Calculated properties

compound  symmetry  system  experimental value  theory  remark  volume [Å³ per atom]
tetragonal CdPbS2  P4/mmm  at 6 GPa  -  PBEsol+D3(BJ)  -  20.4
tetragonal Zn3Ge  I4/mmm  -  -  GGA-PBE  -  16.4
bcc Cs  -  +1.5% biaxial strain in the (111) plane  unstrained Cs (Im-3m): volume = 111.66 Å³/atom (78 K, diffraction)  PBE+SOC  -  84.4
orthorhombic AgGaTe2  Ama2  -  AgGaTe2 (I-42d): volume = 29.51 Å³/atom (diffraction)  PBE+D3(BJ)  -  30.9
tetragonal Mg2CdPCl3  P4/mmm  -  -  GGA-PBE  -  21.9
orthorhombic Ti2TaNbO8  Pnc2  -  -  MACE-MPA-0 (machine-learned potential)  -  11.3
orthorhombic Pt3Cu  Pmmm  at 7.5 GPa  -  GGA-PBE  -  14.4
rhombohedral AgIn  R-3m  -  -  r²SCAN+rVV10  -  20.3
orthorhombic SrPbTi2O6  Pmm2  +0.8% biaxial strain in the (100) plane  -  GGA-PBEsol  -  12.3
TiNi4Al  F-43m  -  -  GGA-PBEsol  -  11.9
NbSiC2  R3m  -  -  PET-OMat-S (machine-learned potential)  -  12.5
tetragonal Pb2Ru2O5  P4/mmm  -  -  MACE-MPA-0 (machine-learned potential)  -  13.9
rhombohedral Ti3TaCo12  R-3m  +2.4% biaxial strain in the (0001) plane  -  MACE-MPA-0 (machine-learned potential)  -  12.2
trigonal Na2Li2TeSe3  P3m1  at 1.5 GPa  -  GGA-PBEsol  -  22.1
orthorhombic CdHg2Te3  Imm2  -1% biaxial strain in the (010) plane  -  PET-OMat-S (machine-learned potential)  -  36.4
PbSiCSn  P3m1  -  -  rev-vdW-DF2  -  20.3
orthorhombic AlB3P4  Pmm2  -  -  r²SCAN+D3(BJ)  -  17.9
trigonal Mg3O2Te  P-3m1  -  -  SevenNet-0 (machine-learned potential)  doubtful: it relaxed to a cell whose proportions differ from the given one's by over 8%  14.8
L10 FePd  -  spins alternating (100) planes  -  GGA-PBEsol  -  13.2
In2PAs  P-4m2  -  -  SevenNet-l3i5 (machine-learned potential)  -  28.0
monoclinic SiGe2N4  P2_1/m  -  -  GGA-PBE  -  12.0
tetragonal MoTi3Nb2N6  P4/mmm  -  -  PET-OMat-S (machine-learned potential)  -  10.2
rhombohedral ordered Ge0.75Si0.25O2  R-3  -2.4% biaxial strain in the (0001) plane  -  SevenNet-l3i5 (machine-learned potential)  -  8.3
orthorhombic TaSi2  Fddd  -  TaSi2 (P6422): volume = 14.47 Å³/atom (diffraction)  CHGNet 0.3.0 (machine-learned potential)  -  14.7